Compound & Symmetry & Case & Functional & Computed min. direct gap [eV] & measured \\
\hline
TiSi2O6 & C2, No. 5 & at a pressure of 2.5 GPa & HSE06 & 6.168 & - \\
TiAsCl & P3m1 & +1% biaxial strain in the (0001) plane & HSE06 & 1.721 & - \\
calcio-olivine (Ca2SiO4) & - & - & r2SCAN & 4.882 & - \\
Ge3ZrO8 & I-42m, No. 121 & - & HSE06@PBE & 3.540 & - \\
CdHgSSe & R3m & at 4 GPa & HSE06 & 0.849 & - \\
rutile-type SiO2 & - & +3% uniaxial deformation along [100] & r2SCAN & 5.941 & unstrained SiO2 (P42/mnm): optical gap = 8.75 eV (single crystal, 290 K, optical absorption threshold) \\
ZrMgO3 & R-3, No. 148 & at a pressure of 3 GPa & r2SCAN & 5.134 & - \\
GaN & - & under biaxial strain of +1.5% in the (0001) plane & GW (G₀W₀@PBE) & 2.704 & unstrained GaN (P63mc): band gap = 3.44 eV (direct) \\